First-principles data

MnBr$_{2}$ (C2/m, No. 12), -0.8% (001) biaxial strain; rVV10; volume 26.6 Å³ per atom
GaB$_{3}$N$_{2}$P$_{2}$ (Imm2, No. 44), +1.6% (010) biaxial strain; GFN1-xTB (tight binding); volume 14.1 Å³ per atom
PtNi$_{3}$Al$_{4}$ (P4/mmm, No. 123); DFT (PBEsol); volume 12.4 Å³ per atom
Ti4W3IrSi8 (Pm), +1% uniaxial strain along [010]; PET-MAD-S 1.6 (machine-learned potential) (remark: doubtful: it relaxed to a cell whose proportions differ from the given one's by over 8%); volume 14.3 Å³ per atom
TiTaAlC (P6$_{3}$mc, No. 186); DFT (r2SCAN); volume 14.0 Å³ per atom
MnP-type NiSi (Pnma, No. 62), +1.6% (001) biaxial strain; MACE-MPA-0 (machine-learned potential); volume 12.3 Å³ per atom [expt.: unstrained NiSi (Pnma): volume 12.10 Å³/atom (diffraction)]
Hf$_{2}$Zr$_{3}$O$_{10}$ (R$\bar{3}$m, No. 166), +3% (0001) biaxial strain; DFT (PBEsol); volume 11.0 Å³ per atom
PdSe$_{2}$ (Pa$\bar{3}$, No. 205), under 3 GPa pressure; PET-MAD-S 1.6 (machine-learned potential); volume 19.7 Å³ per atom [expt.: PdSe2 (Pbca) at ambient pressure: volume 21.20 Å³/atom (diffraction)]
NaBiSn$_{2}$O$_{6}$ (P4mm, No. 99), under 4.5 GPa pressure; MACE-MPA-0 (machine-learned potential); volume 13.5 Å³ per atom
Hf$_{3}$Zr (Pmm2, No. 25), under 2 GPa pressure; PET-OMat-S (machine-learned potential); volume 22.2 Å³ per atom
C15b MgCu$_{4}$Sn, under 8 GPa pressure; DFT (PBE); volume 13.9 Å³ per atom
cubic diamond (C), under 8 GPa pressure; DFT (PBE); volume 5.6 Å³ per atom [expt.: C (Fd-3m) at ambient pressure: volume 5.67 Å³/atom (303 K, diffraction)]
Si$_{2}$GeSn (Pmm2, No. 25), +1% (001) biaxial strain; DFT (r2SCAN); volume 24.4 Å³ per atom
NiAs-type MoN, +0.75% [1$\bar{1}$00] uniaxial strain; DFT (PBE); volume 10.1 Å³ per atom [expt.: unstrained MoN (P63mc): volume 10.01 Å³/atom (diffraction)]
TiVSi4 (F222); MACE-MPA-0 (machine-learned potential); volume 13.2 Å³ per atom
trigonal Ag2WTiS4 (P3m1), pressure: 1 GPa; MACE-MPA-0 (machine-learned potential); volume 18.3 Å³ per atom